CAM-B3LYP run on Bi2S2Se (space group R-3m), under uniaxial strain of +1.6% in the [1-100] direction, other dimensions fixed finished: calculated lowest direct bandgap = 4.205 eV
r2SCAN+D3(BJ)-ATM run on CSbO3 (space group R-3m), on the lattice of CBiO3 finished: calculated lowest direct bandgap = 1.951 eV
DFT-HSE06 run on Cd2GeS4 (space group I-42m), on the lattice of Co2GeS4 finished: calculated lowest direct bandgap = 2.834 eV
DFT-HSE06 run on CdHg3Se2Te2 (space group Cmm2) finished: calculated lowest direct bandgap = 0.163 eV
DFT-HSE06 run on Ca6S5Se (space group C2/m), -3% uniaxial strain along [100] finished: calculated lowest direct bandgap = 3.855 eV
B3PW91 run on K2PdO2 (space group Immm) finished: calculated lowest direct bandgap = 3.716 eV
DFT-HSE06 run on InGa3AlSb5 (space group R3m) finished: calculated lowest direct bandgap = 0.469 eV
AK13 run on Mg2GeSiP4 (space group I-4) finished: calculated lowest direct bandgap = 2.822 eV
M06-SX run on InGaP2 (space group P3m1) finished: calculated lowest direct bandgap = 1.530 eV [experiment: Ga0.5In0.5P (alloy, F-43m): band gap 1.85 eV (direct)]
DFT-HSE06 run on Al2BAs3 (space group P3m1), under uniaxial strain of +1% in the [0001] direction finished: calculated lowest direct bandgap = 1.223 eV
GW (G₀W₀@PBE) run on AlCl2I (space group C2/m), constrained to the GaCl2I lattice finished: calculated lowest direct bandgap = 6.411 eV
DFT-HSE06 run on GaAlAs2 (space group C2/m) finished: calculated lowest direct bandgap = 1.115 eV
DFT-PBEsol run on HgAlSbTe (space group R3m) finished: calculated lowest direct bandgap = 0.152 eV
DFT-HSE06 run on LiInSeS (space group I212121) finished: calculated lowest direct bandgap = 2.927 eV, hole conductivity effective mass (directional harmonic mean) = 0.526 mₑ
HISS run on LiIBr2 (space group P63/mmc) finished: calculated lowest direct bandgap = 2.311 eV, hole conductivity effective mass (directional harmonic mean) = 1.089 mₑ, c11 = 20.92 GPa, c12 = 8.24 GPa, c13 = 11.45 GPa, c33 = 94.06 GPa
RS-DDH run on RbIrSe2 (space group R-3m), on the lattice of KIrSe2 finished: calculated lowest direct bandgap = 1.874 eV
rVV10 run on Bi3SbO4F4 (space group Cm) finished: calculated lowest direct bandgap = 2.970 eV
r2SCAN-L run on CaAgSeBr (space group R-3m), constrained to the CaAgSeI lattice finished: calculated lowest direct bandgap = 1.920 eV
B3LYP run on HfSn3SSe7 (space group P3m1), +2.4% equibiaxial strain in (0001) finished: calculated lowest direct bandgap = 1.794 eV
DFT-PBEsol run on B4P2AsSb (space group Amm2), external pressure of 7.5 GPa finished: calculated lowest direct bandgap = 0.677 eV
rVV10 run on Bi3S3O2 (space group I4/mmm), +2.4% equibiaxial strain in (001) finished: calculated lowest direct bandgap = 0.232 eV
DFT-r2SCAN run on Sr4SbPBr2 (space group I-4m2), external pressure of 2 GPa finished: calculated lowest direct bandgap = 1.320 eV
r2SCAN+rVV10 run on C6Br4O6Ru2 (space group C2/m), at 1 GPa finished: calculated lowest direct bandgap = 2.575 eV
DFT-r2SCAN run on NaAgTiF6 (space group P312) finished: calculated lowest direct bandgap = 2.795 eV
DFT-HSE06 run on indium monoxide (space group I4/mmm) finished: calculated lowest direct bandgap = 1.628 eV
DFT-HSE06 run on delafossite AgAlO2 (space group R-3m), -0.75% uniaxial strain along [1-100] finished: calculated lowest direct bandgap = 4.166 eV
DFT-HSE06 run on LiSrP (space group R-3m) finished: calculated lowest direct bandgap = 2.053 eV
DFT-HSE06 run on barium disilicide (space group P4332), under uniaxial strain of +1% in the [001] direction finished: calculated lowest direct bandgap = 0.365 eV, strain energy = 0.573 meV atom⁻¹, uniaxial stress (tension positive) = 0.721 GPa [experiment: BaSi2 (Pnma): smallest direct gap 1.39 eV (film, 500 nm, 295 K, direct absorption edge from photocurrent spectrum)]
GW (G₀W₀@r2SCAN) run on wurtzite beryllium selenide, under +3% shear between [1-100] and [11-20] finished: calculated lowest direct bandgap = 5.368 eV [experiment: unstrained BeSe (zincblende, F-43m): smallest direct gap 5.5 eV (direct gap at zone centre)]
r2SCANh run on magnesium tin nitride (space group R3m) finished: calculated lowest direct bandgap = 0.633 eV [experiment: MgSnN2 (alloy, Fm-3m): band gap 2.3 eV]
SCAN run on K2TeBr4I2 (space group I4/m) finished: calculated lowest direct bandgap = 2.297 eV
B1WC run on ZnHfO3 (space group R-3) finished: calculated lowest direct bandgap = 5.708 eV